DFT results

With DFT (r2SCAN), we obtain for the (010) facet of brannerite-type ThTi₂O₆ (7.6 Å thick film) a ⟨dNN⟩ of 1.886 Å, a slab thickness d between the centres of the outermost atoms of 6.166 Å and a shortest nearest-neighbor distance of 1.761 Å. Calculations on the (010) surface of Nb2SnS (Imm2) (5.3 Å film) with DFT-PBEsol yield a surface energy of 1.51 J m-2. Calculations on Sn4GeC3 (P-43m) with DFT-PBE yield a volume per atom of 19.3 Å3/atom. With MACE-MPA-0 (machine-learned potential), we obtain for AuCu₃Sn₄ (P-3m1, no. 164) a volume per atom of 20.5 Å3/atom. With r2SCAN+rVV10, we obtain for the (11-20) facet of Cd₂HgZn₂S₅ (R3m, no. 160) (4.0 Å thick film) an electron affinity of 3.75 eV. Calculations on a Heᵢ⁰ center in 3C-SiC (F-43m, no. 216) (silicon-rich, 54 atoms/cell) with DFT-PBEsol yield an E_form of 2.79 eV. With PBEsol+D3(BJ), we obtain for w-BN (P6₃mc, no. 186) a calculated largest energy gap near the Fermi level of 4.972 eV and a calculated occupied-unoccupied gap of 4.972 eV. In the lab, BN (hexagonal, P63/mmc) shows a band gap of 5.96 eV (quasi-direct). With MACE-MPA-0 (machine-learned potential), we obtain for wurtzite GaN (P63mc) a volume per atom of 11.7 Å3/atom. As measured, it has a volume of 11.52 Å³/atom (diffraction). Calculations on the (11-20) facet of WC-type TaN (7.4 Å thick film) with DFT-PBE yield a work function Φ of 4.42 eV. When TaN (phase not stated) is measured, the work function is 4.3 eV (film, approximate, gate metal). Calculations on a Sr(Ta)⁰ center in cubic SrTaO₃ (40-atom simulation cell) with DFT-PBEsol (remark: doubtful) yield a density of electronic states g(E) within roughly 0.4 eV on either side of the Fermi level of 0.217 states/eV per atom. With PET-MAD-S 1.6 (machine-learned potential), we obtain for CaGa₂Sb₂ (R-3m, no. 166) a volume per atom of 28.0 Å3/atom. Calculations on a neutral W vacancy (next to 3 C and 3 N) in NbW2CN2 (P3m1) (24-atom cell, from the pure elements) with PET-OMat-S (machine-learned potential) yield an E_form of 2.78 eV. With DFT (r2SCAN), we obtain for the (101) facet of t-ZrO₂ (11.8 Å thick film) an ionization potential of 7.05 eV. With Stillinger-Weber (force field), we obtain for CdHgZnTe₃ (Imm2, no. 44) a Voigt–Reuss–Hill shear modulus of 17.77 GPa, a Young's modulus (Voigt–Reuss–Hill average) of 47.21 GPa, a ν (Hill average) of 0.328, a polycrystalline longitudinal sound velocity of 3.244 km s⁻¹, a transverse elastic wave velocity in the polycrystal of 1.641 km s⁻¹ and a Debye temperature ΘD from the average sound velocity of 172.7 K. With DFT-PBEsol, we obtain for a Vac(Si)⁰ center in willemite-II Si₃N₄ (28-atom simulation cell) (remark: doubtful) a largest atomic spin magnetic moment of 0.232 Bohr magnetons. Calculations on a Ge(Sb) center in SbNbS₄ (P-6m2, no. 187) (11.1% Ge-doped) with DFT (LDA) yield a density of electronic states g(E) within roughly 0.4 eV on either side of the Fermi level of 0.598 states/eV per atom. Calculations on Sc2Zn2AlInO8 (Cm) with DFT-PBEsol yield a harmonic average of the effective mass of holes over crystal directions of 0.837 m_e. With DFT-PBEsol, we obtain for an In(Si) center (site 1 of 2) in SnGe₃Si₂N₈ (Pm, no. 6) (1 of 4 replaced) a lattice parameter a of 8.031 Å, a b-axis lattice constant of 3.125 Å, a unit cell dimension c of 8.245 Å, a mean dopant-site bond length (CN = 4) of 2.071 Å and a change in cell volume per atom of 5.066 %. Calculations on the (111) facet of L12 Pd₃Fe (8.8 Å thick film) with CHGNet 0.3.0 (machine-learned potential) yield a surface energy of 0.85 J m-2. Calculations on the (11-20) facet of Ge₂SiC (P3m1, no. 156) (7.2 Å thick film) with DFT-PBEsol yield an electron affinity of 4.56 eV. With MACE-MPA-0 (machine-learned potential), we obtain for the (100) facet of TiSi (Cmmm, no. 65) (9.0 Å thick film) a surface energy of 1.80 J m-2. With MACE-MPA-0 (machine-learned potential), we obtain for TiRuO₄ (Cmmm, no. 65) an E_form of -2.07 eV per atom. With DFT (r2SCAN), we obtain for the (11-20) facet of MnZnS₂ (P3m1, no. 156) (7.7 Å thick film) (remark: not the ground state) an ionization potential of 5.42 eV. With DFT-PBEsol, we obtain for a (0001) film of FeCo2 (about 12 Å thick ({111} on the underlying cubic axes), with Pd for the outermost Co) a net magnetic moment μ of 1.55 μB per atom.